First-principles data

compound  space group  system  method  remark  result  lab value
Al3Sc  Pm-3m  freestanding 0.61-nm-thick (100)-oriented thin film, 3 atomic layers, both faces Al-terminated, with 6 F atoms/nm² adsorbed in an ordered layer on the top face  r2SCAN  -  relaxed interlayer distance between layers 1 and 2 from the top 2.006 Å; relaxed interlayer distance between layers 2 and 3 from the top 2.053 Å  -
gas-phase dissociative electron attachment e⁻ + Cu(NMe2)2 → Cu(NMe2)⁻ + NMe2  -  -  B2GP-PLYP-D3(BJ)//ωB97X-D3(BJ)  not checked against measurements  Eth (thermochemical, 0 K) 1.08 eV  -
reaction Cu(dmap)* + O* → Cu(CH3N(CH3)CH2C(CH3)O)* + OH* on Cu(111)  -  dmap: 1-dimethylamino-2-propoxide  RPBE//rev-vdW-DF2  -  activation energy Ea (reference: reactants adsorbed separately) 0.98 eV  -
zinc-blende GaP  F-43m  interstitial Ti  DD-RSH-CAM  -  nearest-neighbour Ti–P distance, charge state +3 2.38 Å; nearest-neighbour Ti–Ga distance, charge state +2 2.58 Å; nearest-neighbour Ti–Ga distance, charge state +1 2.55 Å; nearest-neighbour Ti–Ga distance, charge state 0 2.50 Å  -
amorphous InGaZnO4 of low density (5.24 g/cm³)  -  Ga atom (bonded to 4 O; 3.12 Å from the defect) at an O vacancy (charge +2; the missing O was bonded to 2 In and 1 Zn; nearest metals In at 2.0 Å, In at 2.1 Å, Zn at 2.3 Å, Ga at 3.1 Å and Zn at 3.2 Å)  LAK on r2SCAN geometries  such values missed their lab check; a learned potential made the glass; includes a lasting rearrangement of the glass  ⁷¹Ga NMR quadrupolar coupling parameter C_Q 27.4 MHz  -
polar o-ZrO2 with 25% of the cations replaced by Sn  -  stress-free, one quasi-random Zr24Sn8O64 cell, uniform polarization reversal with oxygen crossing the cation planes, through Pbcm  r2SCAN+rVV10  not checked against measurements  transition-state energy for polarization switching, relative to the initial polar state 139.2 meV per formula unit; ΔE(reversed − initial), same dopant site occupancy 1.5 meV per formula unit; Psp (half the switching charge along c) 80.4 μC cm⁻²  -
CdSnO3  Pnma  -  DD-PBE0 on r2SCAN+rVV10 geometries  -  theoretical energy gap 2.82 eV  band gap = 3.0 eV (powder)
a-Si3N4 with an areal density of 4.3 per nm² for NH2 and 4.3 per nm² for NH  -  reaction WF6 → WF5* + F* at a full inhibitor layer of acetylacetone (enol) (bound by Hacac + NH2* → C5H7O2* + NH3; 3.4 per nm²), 1.16 nm² cell, gas at 10 Pa  transition-state theory on HSE06-D3(BJ)//r2SCAN+rVV10  not checked against measurements; from a constrained structure, not a true saddle; its edge-sharing tetrahedra may be unusually reactive; one patch of a glass that a learned potential made; the product can fall back, so it assumes a further step that takes 1 s; the slab has a lower form; with estimated vibrations  log10 of the site-normalised net rate (s⁻¹) at 250 °C, parallel reactions not considered -15.7; log10 of the site-normalised net rate (s⁻¹) at 400 °C, parallel reactions not considered -14.9; log10 of the site-normalised net rate (s⁻¹) at 550 °C, parallel reactions not considered -14.4  -
ZrNi2Al5  I4/mmm  r2SCAN structure  r2SCAN with spin–orbit coupling  -  G/A (ballistic) across (001) 0.299 ×10¹⁵ S/m²; G/A (ballistic) across (100) 0.513 ×10¹⁵ S/m²; G/A (ballistic) across (110) 0.520 ×10¹⁵ S/m²; G/A (ballistic) across (101) 0.500 ×10¹⁵ S/m²; G/A (ballistic) across (111) 0.513 ×10¹⁵ S/m²  -
4H-SiC  -  interstitial H atom, 4H polytype, charge +1  r2SCAN  -  avg. Bader charge (2 Si sites, 2.8 Å from defect center) 2.72 e; Bader partial charge q on one carbon atom lying 2.8 Å from the defect center -2.73 e; Bader partial charge q on one carbon atom lying 2.9 Å from the defect center -2.73 e; Bader partial charge q on one silicon atom lying 3.0 Å from the defect center 2.74 e; avg. Bader charge (2 C sites, 3.1 Å from defect center) -2.73 e; Bader partial charge q on one carbon atom lying 3.3 Å from the defect center -2.73 e  -
gaseous NbO(OH)⁻  -  quartet, anion of: hydroxooxoniobium  ωB97X-D3(BJ)  a ground state's spin is unsure  center-to-ligand d_min(Nb–O) 1.739 Å; maximum Nb–O distance (central atom to ligand) 2.017 Å; O–Nb–O interatomic angle 133 °  -
N_2O≡Si dangling bond near the Si(001)/Si4O5N2 interface  -  1.9 Å into the amorphous Si4O5N2 from interface 1  HSE06  one site in one model; one charge is only metastable; this method missed its lab check  Et − Ev (0/-1), Si 1.59 eV  -
polar orthorhombic (Pca21) HfO2 with Mn on 6.25% of the cation sites and compensating vacancies on 3.12% of the O sites  -  stress-free, one quasi-random Hf30Mn2O62 cell, uniform polarization reversal with oxygen crossing the cation planes, through Pbcm  PBEsol  the same calculation in r2SCAN+rVV10 missed its lab check; real films switch at far lower fields  ideal coercive field from the steepest point of the switching energy profile, forward 17.6 MV/cm; theoretical intrinsic coercivity from the steepest slope of the polarization-reversal path, backward 17.6 MV/cm  -
aqueous [Ga(CH3O3S)(H2O)5]²⁺  -  octahedral, singlet, ligand bound by 1 sulfuryl O; ligand, in any protonation state: methanesulfonate  ωB97M-V/SMD//B3LYP-D4 with no outer waters  -  Ga IAO atomic charge 1.39 e; intrinsic atomic orbital charge on the methanesulfonate ligand -0.59 e; average IAO charge per water ligand 0.24 e; IAO partial charge of the most positively charged hydrogen atom 0.458 e  -
a-SiO2 (4.1 OH/nm²)  -  reaction O-[C3H9Si]* + CoCp2 → O-Co(C5H5)* + [C3H9Si]C5H5 (CoCp2 = bis(cyclopentadienyl)cobalt) at a full inhibitor layer of (dimethylamino)trimethylsilane (bound by SiMe3(NMe2) + H* → SiC3H9* + C2H7N; 2.8 per nm²), less one molecule per cell,, 1.45 nm² cell, gas at 10 Pa  transition-state theory on rev-vdW-DF2//r2SCAN+rVV10  not checked against measurements; a structure isn't fully relaxed; from a constrained structure, not a true saddle; one patch of a glass that a learned potential made; the final products' energy is unknown; the slab has a lower form; with estimated vibrations  log10 of the site-normalised net rate (s⁻¹) at 150 °C, parallel reactions not considered -32.5; log10 of the site-normalised net rate (s⁻¹) at 250 °C, parallel reactions not considered -26.6; log10 of the site-normalised net rate (s⁻¹) at 350 °C, parallel reactions not considered -22.5  -
hydrogenated amorphous Si network (H12Si108) in which 10% of the atoms are H  -  one HCl molecule, at one cell's lowest site, centred 2.38 Å from the nearest atom of the undisturbed glass, closest contact H to Si 2.23 Å  PBE0-D3(BJ) on r2SCAN+rVV10 geometries  not checked against measurements; a learned potential made the glass; for the intact gas, which may also react with the glass  ΔE_sol (free gas → dissolved state, negative if exothermic) -0.25 eV  -
alpha-Ga2O3  R-3c  As on O's site, charge -1, no free-carrier scattering, 1e20 defects/cm³  HSE06 (partly with r2SCAN force constants) + T-matrix and Boltzmann transport  the same calculation in r2SCAN missed its lab check on dopants that give free carriers; the defect's scattering is probably a little low  average rate of phonon scattering by defects at 1.5 THz from bond-stiffness changes alone 35 ns⁻¹; average rate of phonon scattering by defects at 2 THz from bond-stiffness changes alone 180 ns⁻¹; average rate of phonon scattering by defects at 3 THz from bond-stiffness changes alone 180 ns⁻¹; average rate of phonon scattering by defects at 4 THz from bond-stiffness changes alone 140 ns⁻¹; average rate of phonon scattering by defects at 6 THz from bond-stiffness changes alone 150 ns⁻¹; average rate of phonon scattering by defects at 8 THz from bond-stiffness changes alone 190 ns⁻¹  -
gaseous HfH(NMe2)2  -  name: bis(dimethylamido)hydridohafnium  r2SCAN-D4//ωB97X-D3(BJ)  not checked against measurements  vertical IE 5.99 eV; adiabatic ionization energy 5.79 eV; AEA 0.01 eV; vertical detachment energy (VDE) of the anion 0.23 eV  -
(010) 180° domain wall in orthorhombic Pca21 Zr0.75Hf0.25O2  -  with the tetragonal pattern kept and the polar layers shifted by half a cell, cations ordered with one Hf in each 12-atom cell  r2SCAN+rVV10  not checked against measurements; the cell's two walls differ  wall energy 309.8 mJ/m²; barrier to translate the whole wall by one step with each O remaining in its original cation tetrahedron 68.3 mJ/m²; threshold field Eth for barrierless rigid DW displacement at 0 K, O ions remaining in their cation tetrahedra 3.4 MV/cm  -
a single Co adatom on fcc Co(100)  -  -  r2SCAN+rVV10  this method missed its lab check on metal adatoms  E_ads (vs. isolated atom, negative = bound) -3.904 eV  -
CO2(a) → CO(a) + O(a) on the Ru(0001) surface with a preadsorbed oxygen density of 11.8 atoms/nm²  -  1.02 nm² cell  rev-vdW-DF2  not checked against measurements  reaction energy with each species adsorbed separately -0.11 eV  -
the gas-phase dissociative ionization e⁻ + Mo(PF3)4 → Mo(PF3)3 + PF3⁺ + 2 e⁻  -  -  r2SCAN-D4//ωB97X-D3(BJ)  not checked against measurements  Eth (thermochemical, 0 K) 12.59 eV  -
amorphous In-Ga-O with In:Ga = 1:5  -  O vacancy holding two H (charge +1; as H2; the missing O was bonded to 3 Ga; nearest metals Ga at 2.2 Å, Ga at 2.2 Å, Ga at 2.5 Å, In at 3.5 Å and Ga at 3.7 Å)  r2SCAN  not checked against measurements; a learned potential made the glass; it may ionize in a larger cell; this form is never the stable one in HSE06  rms EPR linewidth ΔB_rms (whole pattern, In, Ga and H hyperfine structure) 64.1 mT; overall ESR hyperfine broadening from In, Ga and H nuclei (standard deviation σ, single dominant nucleus excluded) 39.1 mT; spin participation ratio (as a fraction of a cell of about 180 atoms) 0.056  -
Pca2₁ Hf0.5Zr0.5O2 with 6.25% La on cation sites, compensated by vacancies on 1.56% of O sites  -  (111) film at 0% biaxial strain, one quasi-random Hf15Zr15La2O63 cell, lowest unconstrained path found for polarization reversal in 32 formula units  HSE06 on r2SCAN+rVV10 geometries  -  theoretical energy gap (at the transition state) 5.23 eV  -